We ran PET-OMAD-S (machine-learned potential) on CaY2Se4 (Imma, no. 74) and found that its mean atomic volume is 27.3 Å^3/atom.

When Cu2GeTe3 (Cm, no. 8) is calculated with BLYP, the mean atomic volume is 30.6 Å^3/atom.

We ran PET-MAD-S 1.6 (machine-learned potential) on Rb3LuF6 (C2/m) and found that its mean atomic volume is 20.2 Å^3/atom.

We ran hybrid DFT (HSE06) on MgCdZn2Te4 (Cm) and found that its mean atomic volume is 31.7 Å^3/atom.

When InGaAsSb (Cm) is calculated with r2SCAN+D3(BJ)-ATM, the mean atomic volume is 28.3 Å^3/atom.

When PdCu3Ga3 (P63/m, no. 176) is calculated with DFT (r2SCAN), the mean atomic volume is 13.5 Å^3/atom.

When Ta3NbCo2Si4 (C2, no. 5) is calculated with DFT (r2SCAN), the mean atomic volume is 13.9 Å^3/atom.

When corundum-type V2O3 (R-3c, no. 167) is calculated with BEEF-vdW, the mean atomic volume is 10.3 Å^3/atom. Experiment gives V2O3 (R-3c) a volume of 9.91 Å³/atom (diffraction).

We ran SevenNet-l3i5 (machine-learned potential) on Mg2MnPd3 (P-3m1, no. 164) (remark: not the ground state) and found that its mean atomic volume is 15.8 Å^3/atom.

When Rb2AgAuH6 (I4/mmm, no. 139) is calculated with hybrid DFT (HSE06), the mean atomic volume is 17.1 Å^3/atom.

When Ti3Si5Ge (C2, no. 5) is calculated with PET-MAD-S 1.6 (machine-learned potential), the mean atomic volume is 14.2 Å^3/atom.

When ZnInAsSe (R3m) is calculated with hybrid DFT (HSE06), the mean atomic volume is 26.1 Å^3/atom.

When MgCdHg3O5 (Cm, no. 8) is calculated with DFT (PBEsol), the mean atomic volume is 13.2 Å^3/atom.

We ran DFT (r2SCAN) on Hf3ZrNb2V2N8 (P1, no. 1) and found that its mean atomic volume is 10.9 Å^3/atom.

When Ag2In4BiSbTe4 (C222) is calculated with DFT (r2SCAN), the mean atomic volume is 35.1 Å^3/atom.

We ran hybrid DFT (HSE06) on FrLi2AgS2 (C2/m, no. 12) and found that its mean atomic volume is 33.9 Å^3/atom.

When Sc5GeS5 (C2/m, no. 12) is calculated with HSE12s, the mean atomic volume is 19.7 Å^3/atom.

We ran DFT (r2SCAN) on CoIrPt2Si2 (P-4m2, no. 115) and found that its mean atomic volume is 13.7 Å^3/atom.

When MgZrPdCu (F-43m, no. 216) is calculated with PET-OMat-S (machine-learned potential), the mean atomic volume is 17.0 Å^3/atom.

When LiIrF6 (R-3) is calculated with DFT (PBEsol), the mean atomic volume is 13.0 Å^3/atom. In the lab, it shows a volume of 12.60 Å³/atom (diffraction).

When BaAuNiF6 (C2, no. 5) is calculated with MACE-MPA-0 (machine-learned potential), the mean atomic volume is 18.0 Å^3/atom.

We ran DFT (PBEsol) on VMo8 (I4/mmm, no. 139) and found that its mean atomic volume is 15.1 Å^3/atom.

We ran DFT (PBEsol) on Hf4ZrCu (P4/mmm, no. 123) and found that its mean atomic volume is 19.9 Å^3/atom.

We ran hybrid DFT (HSE06) on chalcopyrite AgAlSe2 and found that its mean atomic volume is 24.7 Å^3/atom. In experiments on AgAlSe2 (I-42d), the volume is 23.83 Å³/atom (diffraction).

We ran DFT-LDA on Al5AsTe4 (Immm, no. 71) and found that its mean atomic volume is 22.6 Å^3/atom.

When RuPb8 (P-62m, no. 189) is calculated with r2SCAN+SOC, the mean atomic volume is 28.7 Å^3/atom.

When W5MoAl2 (P-4m2) is calculated with HSE03+SOC, the mean atomic volume is 15.3 Å^3/atom.

When Sr2Pb4TeSe5 (C2/m, no. 12) is calculated with DFT (PBEsol), the mean atomic volume is 29.9 Å^3/atom.

We ran DFT (PBEsol) on Co4NiAl3 (R3m, no. 160) and found that its mean atomic volume is 11.8 Å^3/atom.

We ran EAM (force field) on Ti5Co4Cu (P4/mmm, no. 123) and found that its mean atomic volume is 14.3 Å^3/atom.

When WMo3 (Fm-3m) is calculated with DFT (PBEsol), the mean atomic volume is 15.4 Å^3/atom.

When Se (Pm-3m, no. 221) is calculated with r2SCAN+D3(BJ)-ATM, the mean atomic volume is 22.0 Å^3/atom. As measured, Se (P21/c) has a volume of 29.81 Å³/atom (299 K, diffraction).